DFT results

TiCoSi (space group Pnma), (010)-oriented surface, 7.3 Å slab
functional: GGA-PBEsol
density of states within about 0.2 eV of the Fermi energy: 0.943 states/eV per atom

In$_2$TeSe (space group P4/mmm), (110)-oriented surface, 9.2 Å slab
functional: GGA-PBE
density of states within about 0.2 eV of the Fermi energy: 0.433 states/eV per atom

Ni (space group Fm-3m)
functional: revPBE
density of states within about 0.2 eV of the Fermi energy: 1.601 states/eV per atom
mean magnitude of the group velocity on the Fermi surface: 2.971 10⁵ m/s
electron spin polarization in an energy window around E$_F$: -79.45 %
highest spin magnetic moment among all atomic sites: 0.658 Bohr magnetons
expt.: ordered moment 0.62 μB (for Ni, neutron scattering)

Ti$_3$CN$_2$ (space group P$\bar{3}$m1)
functional: GGA-PBEsol
density of states within about 0.2 eV of the Fermi energy: 0.390 states/eV per atom

C54 TiSi2 (space group Fddd), (100) surface, 7.1 Å film
functional: WC
density of states within about 0.2 eV of the Fermi energy: 0.631 states/eV per atom

ThCu$_2$, film, in (10$\bar{1}$1) orientation,, ≈10 Å thick, Cu → Al substitution at the outermost Cu sites
functional: GGA-PBEsol
density of states within about 0.2 eV of the Fermi energy: 0.733 states/eV per atom

IrPdGe (space group P4/nmm), (100) surface, 7.8 Å film
functional: GGA-PBE
density of states within about 0.2 eV of the Fermi energy: 0.692 states/eV per atom

AlB2, (11-20) film, about 8 Å thick, with W for the outermost Al
functional: LDA
density of states within about 0.2 eV of the Fermi energy: 0.244 states/eV per atom